Formula & Space group & System & Theory & Remark & Result & lab value \\
\hline
antiperovskite Er$_3$InN & - & - & MACE-MPA-0 (machine-learned potential) & - & mean atomic volume 22 Å³ per atom & volume 21.25 Å³/atom (diffraction) \\
hexagonal Co2 Mg3 Nb3 & P$\bar{6}$2m, hexagonal & - & PBEsol & without LO-TO splitting & highest Γ-point phonon frequency 336 cm^-1 & - \\
NaCl-type magnesium selenide & - & under an applied pressure of 3 GPa & WC & - & theoretical energy gap 1.9 eV & MgSe (zinc blende, F-43m) at ambient pressure: band gap 4.05 eV (300 K) \\
triclinic Al1 Ga1 In2 Se4 & P1, triclinic & (001) biaxial strain, ε = -1.6% & HSE06 & - & theoretical energy gap 0.5 eV & - \\
rhombohedral Ag5 Pb1 & R32, rhombohedral & - & PBEsol & - & lowest ω$_{opt}$(Γ) (< 0 if imaginary) 53.42 cm^-1 & - \\
B11 TiAg & P4/nmm, tetragonal & - & HISS & - & mean atomic volume 17 Å³ per atom & TiAg (P4/mmm): volume 17.17 Å³/atom (diffraction) \\
tetragonal Al1 B2 N2 P1 & I$\bar{4}$m2, tetragonal & +3% axial strain in the [110] direction & PBEsol & doubtful & lattice thermal conductivity κ$_L$ along c at 300 K 28.06 W/m·K & - \\
monoclinic Hf1 S2 Se2 Ta1 & P2/m, monoclinic & - & rVV10 & - & electronic DOS in a window of about ±0.4 eV centered on the Fermi energy 0.411 states/eV per atom & - \\
tetragonal Fe1 Ge3 Rh4 & P4/mmm, tetragonal & - & r2SCAN & - & electronic DOS in a window of about ±0.2 eV centered on the Fermi energy 0.638 states/eV per atom; spin polarization P close to the Fermi level -23.97 %; largest local spin magnetic moment μ$_{spin}$ 3.354 Bohr magnetons & - \\
tetragonal Al1 Hg3 La1 & I4mm, tetragonal & - & r²SCAN+SOC & - & electronic DOS in a window of about ±0.2 eV centered on the Fermi energy 0.404 states/eV per atom & - \\
tetragonal Al1 Cd1 Pt2 & P4/mmm, tetragonal & - & LDA (VWN)+SOC & - & electronic DOS in a window of about ±0.2 eV centered on the Fermi energy 0.344 states/eV per atom & - \\
tetragonal Mg1 Mo1 Ti2 & P4/mmm, tetragonal & - & r2SCAN & - & electronic DOS in a window of about ±0.2 eV centered on the Fermi energy 0.962 states/eV per atom; ⟨v$_F$⟩ 2.663 10⁵ m/s; Drude ħω_p (rms average over x, y and z) 3.433 eV; ω$_p$ (basal plane) 3.595 eV; direction-averaged resistivity scaling figure of merit (ρ$_{0λ}$) 14.10 10⁻¹⁶ Ω m²; (ρλ)_ab 12.69 10⁻¹⁶ Ω m² & - \\